Computed values

- Zn2SnGeO6 (space group R3), +0.75% biaxial strain in the (10-10) plane: GGA-PBEsol lattice constant c 13.68 Å, density 6.611 g/cm³, mean distance to the nearest neighbour 1.949 Å, shortest distance from Sn to its first shell of neighbours 2.035 Å, longest distance from Sn to its first shell of neighbours 2.131 Å, strain normal to the (10-10) plane -0.602 %
- Ga2CS (space group P3m1, no. 156): GGA-PBE lattice constant c 6.238 Å, density 4.511 g/cm³
- carbon (C) (space group R-3m, no. 166), +0.5% [11-20] uniaxial strain: rVV10 lattice constant c 20.64 Å, density 2.185 g/cm³, mean distance to the nearest neighbour 1.426 Å, shortest distance from C to its first shell of neighbours 1.426 Å, longest distance from C to its first shell of neighbours 1.431 Å, mean transverse strain 0.015 %; vs expt.: unstrained C (phase not stated): density 3.5 g/cm³ (293 K, higher of two allotrope values)
- PbTiN2 (space group P4/nmm), -3.6% biaxial strain in the (100) plane: r²SCAN lattice constant c 7.352 Å, density 8.469 g/cm³, mean distance to the nearest neighbour 2.009 Å, shortest distance from Pb to its first shell of neighbours 2.324 Å, longest distance from Pb to its first shell of neighbours 2.324 Å, strain normal to the (100) plane 3.560 %
- Zn4Ta2O9 (space group P-3c1, no. 165), biaxially strained by +1% in the (10-10) plane: LDA lattice constant c 14.15 Å, density 7.932 g/cm³, shortest distance from Ta to its first shell of neighbours 1.886 Å, longest distance from Ta to its first shell of neighbours 2.133 Å, strain normal to the (10-10) plane -0.984 %
- RbLaS2 (space group R-3m), +2.4% biaxial strain in the (10-10) plane: r²SCAN lattice constant c 23.52 Å, density 3.753 g/cm³, mean distance to the nearest neighbour 3.046 Å, shortest distance from La to its first shell of neighbours 2.916 Å, longest distance from La to its first shell of neighbours 2.951 Å, strain normal to the (10-10) plane -1.494 %; vs expt.: unstrained RbLaS2 (R-3m): c = 22.93 Å (X-ray diffraction)
- Au6CdZrSe6 (space group R3, no. 146), at p = 2 GPa: GGA-PBEsol (remark: doubtful) lattice constant c 19.51 Å, longest distance from Zr to its first shell of neighbours 3.002 Å
- LiPrTl2 (space group R-3m), -2.4% biaxial strain in the (10-10) plane: GGA-PBE lattice constant c 12.67 Å, density 8.958 g/cm³, mean distance to the nearest neighbour 3.147 Å, shortest distance from Li to its first shell of neighbours 3.127 Å, longest distance from Li to its first shell of neighbours 3.390 Å, strain normal to the (10-10) plane 2.225 %
- defect chalcopyrite ZnGa2S4 (space group I-4), +1% uniaxial strain along [100]: r²SCAN lattice constant c 10.36 Å, density 3.767 g/cm³, mean distance to the nearest neighbour 2.293 Å, shortest distance from Ga to its first shell of neighbours 2.284 Å, longest distance from Ga to its first shell of neighbours 2.290 Å, mean transverse strain -0.311 %; vs expt.: unstrained ZnGa2S4 (thiogallate, I-4): a = 5.274, c = 10.44 Å, density 3.8 g/cm³
- ScFeGe (space group P-62m, no. 189), biaxially strained by +1% in the (10-10) plane: GGA-PBE lattice constant c 4.007 Å, density 5.921 g/cm³, mean distance to the nearest neighbour 2.589 Å, shortest distance from Ge to its first shell of neighbours 2.471 Å, longest distance from Ge to its first shell of neighbours 2.790 Å, strain normal to the (10-10) plane -0.915 %; vs expt.: unstrained ScFeGe (hexagonal Fe2P-type, P-62m): a = 6.541, c = 3.89 Å (single crystal, powder X-ray diffraction)
- CuAu-ordered copper indium sulfide (space group P-4m2, no. 115), +2% [100] uniaxial strain: GGA-PBEsol lattice constant c 5.375 Å, density 4.811 g/cm³, mean distance to the nearest neighbour 2.341 Å, shortest distance from Cu to its first shell of neighbours 2.290 Å, longest distance from Cu to its first shell of neighbours 2.298 Å, mean transverse strain -0.659 %; vs expt.: unstrained CuInS2 (chalcopyrite, I-42d): density 4.71 g/cm³; unstrained CuInS2 (P-4m2): a = 3.932, c = 5.498 Å (single crystal, single-crystal X-ray diffraction)
- zirconium nitride (ZrN) (space group P63/mmc, no. 194), biaxially strained by +0.75% in the (10-10) plane: GGA-PBE lattice constant c 5.536 Å, density 7.122 g/cm³, mean distance to the nearest neighbour 2.297 Å, shortest distance from N to its first shell of neighbours 2.297 Å, longest distance from N to its first shell of neighbours 2.313 Å, strain normal to the (10-10) plane -0.409 %; vs expt.: unstrained ZrN (B1, Fm-3m): density 7.3 g/cm³ (X-ray)
- ordered AlP0.4As0.6 (space group I-4m2, no. 119), +2% [100] uniaxial strain: GGA-PBEsol lattice constant c 27.67 Å, density 3.168 g/cm³, mean distance to the nearest neighbour 2.416 Å, shortest distance from P to its first shell of neighbours 2.389 Å, longest distance from P to its first shell of neighbours 2.405 Å, mean transverse strain -0.532 %
- LiZnC12 (space group P6/mmm, no. 191): GGA-PBE (remark: doubtful) lattice constant c 11.79 Å, mean distance from the Zn site to its 12 nearest neighbours 4.238 Å
- CsRbCl8 (space group Pc): GGA-PBE (remark: doubtful) lattice constant c 10.33 Å
- CuTiO2 (space group R-3m, no. 166), biaxially strained by +4.5% in the (0001) plane: GGA-PBEsol lattice constant c 17.38 Å, density 5.120 g/cm³, mean distance to the nearest neighbour 1.894 Å, shortest distance from O to its first shell of neighbours 1.842 Å, longest distance from O to its first shell of neighbours 2.050 Å, strain normal to the (0001) plane -2.813 %
- tetragonal zinc phosphide, +0.8% [100] uniaxial strain: GGA-PBE lattice constant c 11.37 Å, density 4.545 g/cm³, mean distance to the nearest neighbour 2.369 Å, shortest distance from Zn to its first shell of neighbours 2.336 Å, longest distance from Zn to its first shell of neighbours 2.618 Å, mean transverse strain -0.204 %; vs expt.: unstrained Zn3P2 (tetragonal, P42/nmc): a = 8.113, c = 11.473 Å, density 4.55 g/cm³ (286 K)
- ordered In0.125Al0.875N (space group P3m1, no. 156), biaxially strained by -2% in the (10-10) plane: GGA-PBEsol lattice constant c 20.04 Å, density 4.012 g/cm³, mean distance to the nearest neighbour 1.886 Å, shortest distance from In to its first shell of neighbours 2.034 Å, longest distance from In to its first shell of neighbours 2.165 Å, strain normal to the (10-10) plane 1.408 %
- 10H-ZnS (space group P63mc), -1.6% biaxial strain in the (10-10) plane: GGA-PBEsol lattice constant c 30.46 Å, density 4.285 g/cm³, mean distance to the nearest neighbour 2.302 Å, shortest distance from Zn to its first shell of neighbours 2.300 Å, longest distance from Zn to its first shell of neighbours 2.315 Å, strain normal to the (10-10) plane 1.395 %; vs expt.: unstrained ZnS (10-layer polytype, P63mc): a = 3.824, c = 31.2 Å (diffraction); unstrained ZnS (α, hexagonal, P63mc): density 3.98 g/cm³
- In2GaBAs4 (space group I-4, no. 82), biaxially strained by +2% in the (100) plane: GGA-PBEsol lattice constant c 11.27 Å, density 5.549 g/cm³, mean distance to the nearest neighbour 2.296 Å, shortest distance from As to its first shell of neighbours 2.118 Å, longest distance from As to its first shell of neighbours 2.121 Å, strain normal to the (100) plane -1.928 %
- Mo6SnS8 (space group R-3, no. 148), biaxially strained by -0.8% in the (10-10) plane: GGA-PBEsol lattice constant c 11.25 Å, density 5.909 g/cm³, mean distance to the nearest neighbour 2.412 Å, shortest distance from Mo to its first shell of neighbours 2.370 Å, longest distance from Mo to its first shell of neighbours 2.748 Å, strain normal to the (10-10) plane 0.972 %; vs expt.: unstrained Mo6SnS8 (R-3): a = 9.181, c = 11.363 Å (diffraction)
- Ba2SrTi3O9 (space group P4mm, no. 99), biaxially strained by +1.5% in the (100) plane: GGA-PBEsol lattice constant c 12.19 Å, density 5.675 g/cm³, mean distance to the nearest neighbour 2.075 Å, shortest distance from Ba to its first shell of neighbours 2.784 Å, longest distance from Ba to its first shell of neighbours 2.967 Å, strain normal to the (100) plane -0.991 %
- tetragonal perovskite lead titanate, biaxially strained by +2.4% in the (100) plane: GGA-PBE lattice constant c 4.866 Å, density 6.977 g/cm³, mean distance to the nearest neighbour 1.990 Å, shortest distance from Pb to its first shell of neighbours 2.473 Å, longest distance from Pb to its first shell of neighbours 2.492 Å, strain normal to the (100) plane -1.673 %; vs expt.: unstrained PbTiO3 (P4mm): density 7.9 g/cm³ (single crystal); unstrained PbTiO3 (tetragonal perovskite, P4mm): c = 4.14 Å
- ordered SrHf0.5Ti0.5O3 (space group P4/mmm, no. 123), +2% [100] uniaxial strain: GGA-PBEsol lattice constant c 4.006 Å, density 6.400 g/cm³, mean distance to the nearest neighbour 2.139 Å, shortest distance from Ti to its first shell of neighbours 1.955 Å, longest distance from Ti to its first shell of neighbours 2.003 Å, mean transverse strain -0.494 %
- trigonal selenium, biaxially strained by +0.5% in the (0001) plane: r2SCAN+D3(BJ) lattice constant c 5.011 Å, density 4.817 g/cm³, mean distance to the nearest neighbour 2.382 Å, shortest distance from Se to its first shell of neighbours 2.382 Å, longest distance from Se to its first shell of neighbours 2.382 Å, strain normal to the (0001) plane -0.213 %; vs expt.: unstrained Se (gray (metallic), hexagonal, P3121): density 4.81 g/cm³ (293 K); unstrained Se (gray, hexagonal, P3121): a = 4.364, c = 4.959 Å
- Y2PCl3 (space group P4/mmm, no. 123), biaxially strained by -4.5% in the (100) plane: GGA-PBEsol lattice constant c 4.988 Å, density 3.650 g/cm³, mean distance to the nearest neighbour 2.532 Å, shortest distance from Cl to its first shell of neighbours 2.494 Å, longest distance from Cl to its first shell of neighbours 2.754 Å, strain normal to the (100) plane 0.819 %
- KCo2In9 (space group P6/mmm, no. 191), biaxially strained by -1.5% in the (10-10) plane: r²SCAN lattice constant c 4.171 Å, density 7.167 g/cm³, mean distance to the nearest neighbour 2.770 Å, shortest distance from K to its first shell of neighbours 3.761 Å, longest distance from K to its first shell of neighbours 4.397 Å, strain normal to the (10-10) plane 1.027 %; vs expt.: unstrained KCo2In9 (P6/mmm): a = 8.791, c = 4.236 Å (293 K, diffraction)
- InAlPSb (space group P3m1), +2% biaxial strain in the (10-10) plane: GGA-PBE lattice constant c 7.278 Å, density 4.266 g/cm³, mean distance to the nearest neighbour 2.596 Å, shortest distance from P to its first shell of neighbours 2.520 Å, longest distance from P to its first shell of neighbours 2.616 Å, strain normal to the (10-10) plane -1.437 %
- Sn2Si4C5Ge (space group P3m1, no. 156), biaxially strained by +2.4% in the (10-10) plane: r²SCAN lattice constant c 17.31 Å, density 4.686 g/cm³, mean distance to the nearest neighbour 1.998 Å, shortest distance from C to its first shell of neighbours 1.884 Å, longest distance from C to its first shell of neighbours 2.266 Å, strain normal to the (10-10) plane -1.094 %
- Ta4VC5 (space group I4/mmm, no. 139), +1% [100] uniaxial strain: GGA-PBE lattice constant c 22.07 Å, density 12.67 g/cm³, mean distance to the nearest neighbour 2.172 Å, shortest distance from V to its first shell of neighbours 2.143 Å, longest distance from V to its first shell of neighbours 2.226 Å, mean transverse strain -0.237 %
- ordered Al0.5In1.5O3 (space group R3, no. 146), biaxially strained by -3% in the (10-10) plane: GGA-PBE lattice constant c 13.84 Å, density 6.716 g/cm³, mean distance to the nearest neighbour 1.986 Å, shortest distance from In to its first shell of neighbours 2.088 Å, longest distance from In to its first shell of neighbours 2.337 Å, strain normal to the (10-10) plane 2.627 %
- tetragonal barium titanate (space group P4mm, no. 99), biaxially strained by -0.75% in the (100) plane: GGA-PBEsol lattice constant c 4.022 Å, density 6.163 g/cm³, mean distance to the nearest neighbour 2.084 Å, shortest distance from Ti to its first shell of neighbours 1.847 Å, longest distance from Ti to its first shell of neighbours 2.175 Å, strain normal to the (100) plane 0.513 %; vs expt.: unstrained BaTiO3 (P4mm): density 5.9 g/cm³; unstrained BaTiO3 (tetragonal, P4mm): a = 3.995, c = 4.034 Å (298 K)